First-principles data

At the PBEsol level, PbAu2PSb [Amm2] (+3.6% uniaxial strain along [010]) shows a density of states within about 0.2 eV of the Fermi energy of 0.364 states/eV per atom, an elastic strain energy of 6.552 meV atom⁻¹ and a uniaxial stress σ (positive in tension) of 2.181 GPa.
At the PBE+U level, TaNiCa3O7 [I4mm] shows a largest atomic spin magnetic moment of 1.420 μ_B.
At the PET-OMat-S (machine-learned potential) level, InYN2 [R-3m] (remark: without LO-TO splitting) shows an ω_max(Γ) of 523 cm⁻¹.
At the r²SCAN level, Sn2NaAs2 [R-3m] (-1.5% biaxial strain in the (0001) plane) shows a lattice parameter along the a axis of 3.967 Å, a unit-cell parameter c of 27.88 Å, a ρ_calc of 5.378 g/cm³, a ⟨dNN⟩ of 2.750 Å, a shortest center-to-vertex distance in the Sn coordination polyhedron of 2.670 Å and a maximum distance from Sn to its first-shell neighbors of 2.670 Å. In experiments on unstrained Sn2NaAs2 (rhombohedral layered Zintl phase, R-3m), a = 4, c = 27.562 Å (hexagonal setting, powder XRD).
At the PBEsol level, ReSTe [F-43m] shows a V/N of 21 A^3/atom. Experiment gives it a volume of 21.19 Å³/atom (diffraction).
At the PBE level, Au [Fm-3m] shows an elastic constant C44 of 29.33 GPa, a νH of 0.433, a polycrystalline longitudinal sound velocity of 3.080 km s⁻¹, a shear sound speed (polycrystalline) of 1.061 km s⁻¹ and a Debye temperature (elastic) of 137.4 K. When it is measured, the C44 is 42 GPa (cubic, single crystal, 296.5 K), the Poisson's ratio is 0.42 (hard drawn), the longitudinal speed of sound is 3.355 km/s (cubic, 0 K), the transverse speed of sound is 1.2 km/s (approximate) and the Debye temperature is 165 K (fcc).
At the PBEsol level, stishovite (SiO2) [P42/mnm] (remark: doubtful) shows an energy relative to the P43212 phase of 43.17 meV atom⁻¹.
According to optB88-vdW, InSc5N6 [P2/m] has a computed direct band gap of 0.549 eV.
At the MACE-MPA-0+D3(BJ) (machine-learned potential) level, SnTiPb2O6 [P4mm] shows a formation energy from the elements of -2.1 eV atom⁻¹.
According to vdW-DF2, ferroelectric TaLiO3 (+1% uniaxial strain along [11-20]) has a computed direct band gap of 3.708 eV. Experiment gives unstrained TaLiO3 (R3c) a smallest direct gap of 4.9 eV (298 K).
According to GFN1-xTB (tight binding), luzonite Ga0.75Al0.25As (+2.4% biaxial strain in the (001) plane) has an elastic strain energy of 6.082 meV atom⁻¹ and a half-trace of the in-plane stress tensor (compression negative) of 1.695 GPa.
At the PET-OMat-S (machine-learned potential) level, YGaN2 [P-4m2] shows a lowest zone-center optical phonon frequency (negative if imaginary) of 160.9 cm⁻¹.
At the r²SCAN level, HgS [P6_3mc] shows a formation energy from the elements of -0.2 eV atom⁻¹. Experiment gives HgS (cinnabar (red), P3121) a formation enthalpy of -13.9 kcal/mol.
At the PBE level, TiHfSr2O6 [Amm2] (-3% uniaxial strain along [010]) shows a maximum distance from O to its first-shell neighbors of 2.095 Å and an average strain perpendicular to the loading direction of 0.778 %.
At the optB88-vdW level, CdZnO2 [I41/amd] shows a V/N of 12 A^3/atom.
At the r²SCAN level, SnW3S7Se [P3m1] (on the lattice of W3VS7Se) shows a density of states within about 0.4 eV of the Fermi energy of 0.099 states/eV per atom.
At the PBE level, SnSi4C3Ge2 [R3m] (at 4.5 GPa) shows a V/N of 15 A^3/atom.
At the r2SCAN+D3(BJ) level, InGa5As6 [P3m1] (remark: doubtful: it includes the strain energy of another functional's geometry) shows a formation energy from the elements of -0.4 eV atom⁻¹.
At the SCAN level, Ti3N2O3 [Cmc2_1] (+0.8% biaxial strain in the (001) plane) shows a computed direct band gap of 2.149 eV.
According to SevenNet-0 (machine-learned potential), FeInO3 [R32] (+1.5% uniaxial strain along [0001]) has an elastic strain energy of 1.221 meV atom⁻¹ and a uniaxial stress σ (positive in tension) of 2.213 GPa.
At the LDA level, Ga3In2AlN6 [Cm] (+0.5% uniaxial strain along [100]) shows a CBM effective mass of 0.15 m₀.
At the RPBE level, LiScHfZrO6 [I-4] shows a formation energy from the elements of -3.0 eV atom⁻¹.
According to PBEsol, VSrEuO4 [I4mm] (+2% uniaxial strain along [100], other dimensions held) has a computed band-gap energy of 0.0 eV.
At the PBE level, Al2LaGe2 [P-3m1] (+1.5% biaxial strain in the (0001) plane, other dimensions held) shows a lowest zone-center optical phonon frequency (negative if imaginary) of 90.72 cm⁻¹.
According to PBEsol, fluorite-type Al2Pt has a B0 of 140 GPa.
At the r²SCAN level, Ba2TiSnO6 [P4/mmm] (+3% biaxial strain in the (001) plane, other dimensions held) shows an elastic strain energy of 26.13 meV atom⁻¹ and a half-trace of the in-plane stress tensor (compression negative) of 10.03 GPa.
At the GW (G0W0 from PBE) level, GeSi5 [I-4m2] (at 1 GPa) shows a computed direct band gap of 1.089 eV.
According to PBE, ordered Ga0.5Al0.5N [P4/mmm] (-1% uniaxial strain along [001]) has an average strain perpendicular to the loading direction of 0.324 %.
At the GLLB-SC level, SnGeSeTe [Pmn2_1] (remark: doubtful) shows a CBM effective mass of 0.24 m₀.
According to MACE-MPA-0 (machine-learned potential), InAl5As6 [Cm] has a V/N of 24 A^3/atom.
At the PBEsol level, Al2GaScN4 [Cm] (remark: without LO-TO splitting) shows an ω_max(Γ) of 706 cm⁻¹.
According to LDA, TaSi3C4 [P3m1] (remark: doubtful: it includes the strain energy of another functional's geometry) has a formation energy from the elements of -0.1 eV atom⁻¹.